DFT results

When CdCl2-type NiCl2 [R-3m] (-2% biaxial strain in the (0001) plane) is calculated with LDA (VWN), the maximum local spin moment is 1.406 μ_B. As measured, unstrained NiCl2 (R-3m) has an ordered moment of 2.11 μB (for Ni).